Computed values

orthorhombic InMnBr3 in Pnma by HSE => calculated largest energy gap near the Fermi level 2.738 eV, calculated gap between the highest occupied and lowest unoccupied levels 2.738 eV, maximum site-projected spin moment 4.649 Bohr magnetons
hexagonal SrHOBr in P63mc, chlorine dopant on an oxygen site, 1 in 8 by HSE => calculated largest energy gap near the Fermi level 3.221 eV, calculated gap between the highest occupied and lowest unoccupied levels 3.221 eV, total magnetic moment per cell 1 Bohr magnetons
rhombohedral HfSeH2 in R-3m, neutral lithium interstitial defect, 32-atom cell by TASK => calculated largest energy gap near the Fermi level 1.459 eV, calculated gap between the highest occupied and lowest unoccupied levels 0.000 eV
triclinic TlSnCl3 (thallium tin trichloride) in P-1, indium dopant on a tin site, 1 in 6 by DD-PBE0 (remark: doubtful) => calculated largest energy gap near the Fermi level 1.756 eV
LiLa2SbO6 in P21/c by HSE => calculated largest energy gap near the Fermi level 5.989 eV, calculated gap between the highest occupied and lowest unoccupied levels 5.989 eV
tetragonal Mn3O4 (trimanganese tetraoxide) in I41/a, neutral vacant manganese site (site 2 of 2), 28-atom cell by HSE => calculated largest energy gap near the Fermi level 1.998 eV, calculated gap between the highest occupied and lowest unoccupied levels 1.998 eV, total magnetic moment per cell 5 Bohr magnetons, maximum site-projected spin moment 4.500 Bohr magnetons
trigonal ordered Mg0.25Cd0.25Zn0.5Te in P3m1, bismuth dopant on a tellurium site (next to 4 Zn), 1 in 16 by HSE (remark: doubtful: a missing or small moment may come from starting with too little spin, or none) => calculated largest energy gap near the Fermi level 1.515 eV, total magnetic moment per cell 0.000 Bohr magnetons, maximum site-projected spin moment 0.000 Bohr magnetons
trigonal Ga4AlBP6 in P3m1, neutral aluminum antisite on the boron site, 48-atom cell by r2SCANh => calculated largest energy gap near the Fermi level 1.400 eV, calculated gap between the highest occupied and lowest unoccupied levels 1.400 eV
tetragonal rubidium hexaiodotellurate by DD-RSH-CAM => calculated largest energy gap near the Fermi level 2.968 eV, calculated gap between the highest occupied and lowest unoccupied levels 2.968 eV; vs measured: optical gap 1.46 eV (300 K, diffuse reflectance)
tetragonal Cu2Te2O5Cl2 in P-4, fluorine dopant on a chlorine site, 1 in 8 by HSEsol (remark: not the ground state) => calculated largest energy gap near the Fermi level 3.041 eV, calculated gap between the highest occupied and lowest unoccupied levels 3.041 eV, total magnetic moment per cell 8 Bohr magnetons, maximum site-projected spin moment 0.764 Bohr magnetons
monoclinic In3Ga4P6As in Cm by GW (G0W0 from HSE06) => calculated largest energy gap near the Fermi level 1.952 eV, calculated gap between the highest occupied and lowest unoccupied levels 1.952 eV
monoclinic Tl3BS3 in P21/m by HSE => calculated largest energy gap near the Fermi level 1.559 eV, calculated gap between the highest occupied and lowest unoccupied levels 1.559 eV
rhombohedral CdZn5S6 in R3 by HSE => calculated largest energy gap near the Fermi level 3.073 eV, calculated gap between the highest occupied and lowest unoccupied levels 3.073 eV
monoclinic Cs2CaCd2O4 in C2/m, neutral calcium antisite on the cadmium site, 27-atom cell by DD-RSH-CAM => calculated largest energy gap near the Fermi level 4.125 eV, calculated gap between the highest occupied and lowest unoccupied levels 4.125 eV
monoclinic Ba2LuInSe5 in P21, neutral indium antisite on the lutetium site, 36-atom cell by N12 => calculated largest energy gap near the Fermi level 1.136 eV, calculated gap between the highest occupied and lowest unoccupied levels 1.136 eV
trigonal NaSrGaF6 in P312, neutral oxygen interstitial defect, 27-atom cell by HSE => calculated largest energy gap near the Fermi level 6.692 eV, calculated gap between the highest occupied and lowest unoccupied levels 6.692 eV